Within PET-MAD-S 1.6 (machine-learned potential), Hg₂PBr (R3m) is found to have a lowest optical phonon at the zone centre (negative if imaginary) of 17.02 cm⁻¹. Within GGA-PBEsol, Al₃P₂As (P3m1) (-1% uniaxial strain along [0001]) is found to have a lowest optical phonon at the zone centre (negative if imaginary) of 73.31 cm⁻¹ and a mean electronic relative permittivity of 8.697. Within DFT-LDA, Cr2S3 (R-3) is found to have a lowest optical phonon at the zone centre (negative if imaginary) of -87.23 cm⁻¹. orthorhombic tridymite (silicon dioxide) (C222₁) was studied in BKS (force field), where its lowest optical phonon at the zone centre (negative if imaginary) equals 38.46 cm⁻¹. GaInN₂ (P3m1) (-1% uniaxial strain along [11-20]) was studied in MACE-MPA-0 (machine-learned potential), where its lowest optical phonon at the zone centre (negative if imaginary) equals 100.2 cm⁻¹. GeSi₂O₆ (C2) (-1% uniaxial strain along [001]) was studied in PET-OMAD-S (machine-learned potential), where its lowest optical phonon at the zone centre (negative if imaginary) equals 120.2 cm⁻¹. Al2Pb (I4/mmm) was studied in PET-OMAD-S (machine-learned potential) (remark: doubtful: it relaxed to a cell whose proportions differ from the given one's by over 8%), where its lowest optical phonon at the zone centre (negative if imaginary) equals 50.60 cm⁻¹. Hf₂PbCaO₆ (P4/mmm) was studied in r²SCAN, where its lowest optical phonon at the zone centre (negative if imaginary) equals -144.8 cm⁻¹. wurtzite CdS (P63mc) (+2% uniaxial strain along [11-20]) was studied in GGA-PBEsol, where its lowest optical phonon at the zone centre (negative if imaginary) equals 41.71 cm⁻¹. MgSnN2 (R3m) (at 10 GPa) was studied in PET-OMAD-S (machine-learned potential), where its lowest optical phonon at the zone centre (negative if imaginary) equals 115.2 cm⁻¹. Within optB88-vdW, WMoS₄ (P6̄m2) (+2% biaxial strain in the (0001) plane, other dimensions held) is found to have a lowest optical phonon at the zone centre (negative if imaginary) of 26.74 cm⁻¹. lead zirconate titanate 50/50 (Pb₂ZrTiO₆) (P4mm) was studied in GGA-PBEsol, where its lowest optical phonon at the zone centre (negative if imaginary) equals 40.69 cm⁻¹, its mean electronic relative permittivity equals 6.536, its long-wavelength refractive index (mean over directions) equals 2.557 and its birefringence (extraordinary less ordinary index) equals -0.085. Experimentally, PbZr0.5Ti0.5O3 (alloy, P4mm) has a refractive index of 2.54 (film, ellipsometry at 633 nm). Experimentally, PbZr0.5Ti0.5O3 (perovskite, P4mm) has an electronic permittivity of 5.64 (film, spectroscopic ellipsometry). Within GGA-PBEsol, HgMgS₂ (R3m) (-3% biaxial strain in the (0001) plane) is found to have a lowest optical phonon at the zone centre (negative if imaginary) of 38.69 cm⁻¹. Within PET-MAD-S 1.6 (machine-learned potential), Au₂Na₄SbAs (Amm2) is found to have a lowest optical phonon at the zone centre (negative if imaginary) of 45.69 cm⁻¹. zirconium orthogermanate (ZrGeO₄) (R3̄m) was studied in MACE-MPA-0 (machine-learned potential) (remark: doubtful: it relaxed to a cell whose proportions differ from the given one's by over 8%), where its lowest optical phonon at the zone centre (negative if imaginary) equals -133.1 cm⁻¹. Ga2AlBN4 (R3m) was studied in PET-OMat-S (machine-learned potential), where its lowest optical phonon at the zone centre (negative if imaginary) equals 102.7 cm⁻¹.